crystal, symmetry, system, functional, remark, result, experiment
AuCuSn2, Imm2, +3% biaxial strain in the (100) plane, LDA, -, DOS near EF (about ±0.2 eV) 0.365 states/eV per atom, -
Sb₂SSeTe, R3m, -, PET-OMAD-S+D3(BJ) (machine-learned potential), -, atomic volume 25.4 Å^3/atom, -
WTeMo2O12, Cm, -1.5% biaxial strain in the (001) plane, PBEsol, doubtful, directional harmonic mean hole mass ⟨1/mh*⟩⁻¹ 1.550 mₑ; elastic strain energy 8.497 meV per atom, -
geikielite (MgTiO3), R-3, "+2% biaxial strain in the (0001) plane, other dimensions held", PBE, -, elastic strain energy 10.59 meV per atom; average in-plane stress (tensile positive) 8.152 GPa, -
CsRbAu₂, Fm-3m, -, rev-vdW-DF2, -, VRH Poisson's ratio 0.263; vL (polycrystal) 1.919 km s⁻¹; transverse wave speed cT in a polycrystalline solid 1.089 km s⁻¹; elastic Debye temperature θD 109.1 K, -
AlCoPtNi, Pmm2, -, PET-OMat-S (machine-learned potential), -, atomic volume 12.7 Å^3/atom, -
MgCdTe₂, R3m, -0.75% isotropic strain within the (0001) plane, PET-OMat-S (machine-learned potential), -, atomic volume 35.1 Å^3/atom, -
La2GaAlO6, P4/mmm, at 7.5 GPa, PBE, -, effective mass of electrons 0.58 mₑ, -
TaNbC, P-3m1, -1.5% biaxial strain in the (11-20) plane, LDA, -, average in-plane stress (tensile positive) -8.137 GPa, -
Cu3Au-type Pt₃Sn, -, "-2.25% (110) biaxial strain, out-of-plane dimension fixed", PBEsol, -, nearest-neighbor distance averaged over all atoms 2.769 Å; minimum first-shell coordination distance d_min of Sn 2.769 Å; longest Sn bond length in the first coordination shell 2.833 Å, -
low quartz (SiO₂), -, P = 8 GPa, PBEsol, -, atomic volume 10.9 Å^3/atom, SiO2 (P3221) at ambient pressure: volume 12.55 Å³/atom (diffraction)
Y₄MnFe₃Si₄, P-4m2, -, PBE, -, atomic volume 18.0 Å^3/atom, -